Computed values

Measurements on unstrained O4SiZr (I41/amd) find a volume of 10.90 Å³/atom (diffraction). rigid-ion Morse (force field) predicts that zircon (O4SiZr) ((100) biaxial strain, ε = +1.5%) has a cell volume per atom of 11.2 A^3/atom. PET-OMat-S (machine-learned potential) predicts that ordered Ge1.5Si1.5N4 [#6] has a cell volume per atom of 11.6 A^3/atom. DFT-PBE gives Ti2CN [R-3m] (+2% biaxial strain in the (0001) plane) a cell volume per atom of 10.2 A^3/atom. DFT-PBE gives Ge2NbSn [#115] a cell volume per atom of 28.2 A^3/atom. In experiments on HfV2 (Fd-3m), the volume is 16.80 Å³/atom (diffraction). DFT (LDA) predicts that cubic Laves phase HfV2 has a cell volume per atom of 15.2 A^3/atom. DFT-r2SCAN gives AsCa4Sn [#107] a cell volume per atom of 29.7 A^3/atom. PET-OMat-S (machine-learned potential) gives ordered Cd0.5Zn0.5Te [#156] ((0001) biaxial strain, ε = -1.6%) a cell volume per atom of 32.1 A^3/atom. DFT (LDA) predicts that Li2NbO6Os [#146] ((0001) biaxial strain, ε = +1.2%) has a cell volume per atom of 10.1 A^3/atom.